formula & space group & case & theory & remark & result & measured \\
\hline
Pd2AgSn2 & P-3m1 & - & AM05 & - & N(E) within ~0.2 eV of EF 0.301 states/eV per atom & - \\
SrIrRhSe6 & P312 & - & PBEsol & - & N(E) within ~0.2 eV of EF 0.377 states/eV per atom; Hill-averaged shear modulus GH 21.38 GPa; VRH Young's modulus 58.60 GPa; stiffness matrix element C11 124.0 GPa; stiffness matrix element C12 78.24 GPa; stiffness matrix element C13 54.90 GPa & - \\
Hf2MnRh & P4/mmm & under uniaxial strain of +0.8% in the [110] direction & PBEsol & - & N(E) within ~0.2 eV of EF 0.309 states/eV per atom; mean carrier speed at the Fermi energy 3.852 10⁵ m/s; elastic strain energy 0.625 meV atom⁻¹; uniaxial stress σ (positive in tension) 1.561 GPa & - \\
MgHf2Zn & P4mm & - & PBEsol & - & N(E) within ~0.2 eV of EF 0.764 states/eV per atom; mean carrier speed at the Fermi energy 3.476 10⁵ m/s; Hill-averaged shear modulus GH 47.42 GPa; VRH Young's modulus 119.6 GPa; stiffness matrix element C11 150.7 GPa; stiffness matrix element C12 25.77 GPa & - \\
WMoVCrC2 & P4mm & - & PBEsol & - & N(E) within ~0.2 eV of EF 0.447 states/eV per atom; Hill-averaged shear modulus GH 187.9 GPa; VRH Young's modulus 471.1 GPa; stiffness matrix element C11 580.9 GPa; stiffness matrix element C12 223.4 GPa; stiffness matrix element C13 176.3 GPa & - \\
PdMn7 & Fm-3m & (001) biaxial strain, ε = -3% & MVS & doubtful & N(E) within ~0.2 eV of EF 1.223 states/eV per atom; degree of spin polarisation around EF 20.21 %; maximum local spin moment 3.235 μ_B & - \\
CaRhMnSi2 & I-4m2 & - & r²SCAN+rVV10 & - & N(E) within ~0.2 eV of EF 0.347 states/eV per atom; degree of spin polarisation around EF 15.75 %; maximum local spin moment 3.101 μ_B & - \\
Sc3Pt2In & P4/mmm & - & r²SCAN & - & N(E) within ~0.2 eV of EF 0.577 states/eV per atom; directionally averaged bare plasma frequency 5.398 eV; Drude plasma frequency for light polarized in the basal plane 5.627 eV; ħω_p,c 4.907 eV; direction-averaged ρλ 11.08 10⁻¹⁶ Ω m²; bulk resistivity × MFP, basal plane 10.40 10⁻¹⁶ Ω m² & - \\
NbMo2C2N & Amm2 & - & r²SCAN & - & N(E) within ~0.2 eV of EF 0.177 states/eV per atom; Hill-averaged shear modulus GH 236.4 GPa; VRH Young's modulus 578.1 GPa; Poisson's ratio from the Hill-averaged bulk and shear moduli 0.223; longitudinal sound velocity vl (polycrystalline) 8.845 km/s; shear sound speed (polycrystalline) 5.282 km/s & - \\
MoW3 & P2/m & - & optB88-vdW & - & N(E) within ~0.2 eV of EF 0.510 states/eV per atom; mean carrier speed at the Fermi energy 7.304 10⁵ m/s & - \\
HfPt2Au & I4/mmm & (001) biaxial strain, ε = -0.5% & HSE06 & - & N(E) within ~0.2 eV of EF 0.239 states/eV per atom; mean carrier speed at the Fermi energy 8.204 10⁵ m/s; elastic strain energy 0.674 meV atom⁻¹; mean in-plane normal stress in the tension-positive convention -1.432 GPa & - \\
VPd2Ag & P4/mmm & - & MS1 & - & N(E) within ~0.2 eV of EF 0.865 states/eV per atom; mean carrier speed at the Fermi energy 3.586 10⁵ m/s & - \\
VHf2NbC4 & Pmmm & - & rev-vdW-DF2 & - & N(E) within ~0.2 eV of EF 0.394 states/eV per atom & - \\
NbTaRuC & P-6m2 & - & r²SCAN & - & N(E) within ~0.2 eV of EF 0.584 states/eV per atom & - \\
TiRhCu & C2/c & - & LDA & - & N(E) within ~0.2 eV of EF 0.504 states/eV per atom & - \\
MoRu3 & P6_3/mmc & - & LDA & - & N(E) within ~0.2 eV of EF 0.945 states/eV per atom & - \\
NbGe & P213 & - & r²SCAN-L & - & N(E) within ~0.2 eV of EF 0.444 states/eV per atom & - \\
VMo5Al2 & P-4m2 & - & rev-vdW-DF2 & - & N(E) within ~0.2 eV of EF 0.348 states/eV per atom & - \\
TiMoNiAu & P4mm & - & HSE06 & - & N(E) within ~0.2 eV of EF 1.015 states/eV per atom; mean carrier speed at the Fermi energy 2.107 10⁵ m/s & - \\
fcc Ir & Fm-3m & -0.8% biaxial strain in the (111) plane & LDA & - & N(E) within ~0.2 eV of EF 0.917 states/eV per atom; mean carrier speed at the Fermi energy 7.878 10⁵ m/s; directionally averaged bare plasma frequency 10.76 eV; Drude plasma frequency for light polarized in the basal plane 10.75 eV; ħω_p,c 10.79 eV; direction-averaged ρλ 3.677 10⁻¹⁶ Ω m² & Ir (Fm-3m): product of resistivity and mean free path 3.8 10⁻¹⁶ Ω m² (film, 295 K, by Fuchs' model, Fuchs-Sondheimer fit of resistivity against thickness) \\
TiTe2 & P6_3mc & - & HSE06 & - & N(E) within ~0.2 eV of EF 0.317 states/eV per atom & - \\
Sr2CuCoSi2 & P-4m2 & - & HSE12s & - & N(E) within ~0.2 eV of EF 0.335 states/eV per atom; degree of spin polarisation around EF 0.23 %; maximum local spin moment 1.934 μ_B & - \\
Cd4LaY & F-43m & on the lattice of Mg4LaY & WC & - & N(E) within ~0.2 eV of EF 0.935 states/eV per atom & - \\
Os2Se5 & C2/m & - & TM & doubtful & N(E) within ~0.2 eV of EF 0.420 states/eV per atom & - \\
AgLaY & Cmcm & - & rev-vdW-DF2 & - & N(E) within ~0.2 eV of EF 1.089 states/eV per atom & - \\
AgLaCu & P4/nmm & same cell size and shape as MgLaCu & r²SCAN+SOC & - & N(E) within ~0.2 eV of EF 0.808 states/eV per atom & - \\
TaW & Fd-3m & - & LDA & - & N(E) within ~0.2 eV of EF 0.661 states/eV per atom; mean carrier speed at the Fermi energy 7.216 10⁵ m/s & - \\
Cu2GaAl & C2/m & - & r²SCAN+SOC & - & N(E) within ~0.2 eV of EF 0.288 states/eV per atom; mean carrier speed at the Fermi energy 9.125 10⁵ m/s & - \\
RuCuAl & I4mm & - & r²SCAN & - & N(E) within ~0.2 eV of EF 0.955 states/eV per atom; mean carrier speed at the Fermi energy 2.997 10⁵ m/s; directionally averaged bare plasma frequency 4.794 eV; Drude plasma frequency for light polarized in the basal plane 5.086 eV; ħω_p,c 4.148 eV; direction-averaged ρλ 7.785 10⁻¹⁶ Ω m² & - \\
PtRh & Pmmn & - & HISS & - & N(E) within ~0.2 eV of EF 1.025 states/eV per atom & - \\
Pd5Ge & C2/m & same cell size and shape as Ni5Ge & BEEF-vdW & - & N(E) within ~0.2 eV of EF 0.592 states/eV per atom & - \\
CoAu2CuSn2 & Immm & - & r²SCAN & not the ground state & N(E) within ~0.2 eV of EF 0.508 states/eV per atom; degree of spin polarisation around EF -38.34 %; maximum local spin moment 1.662 μ_B & - \\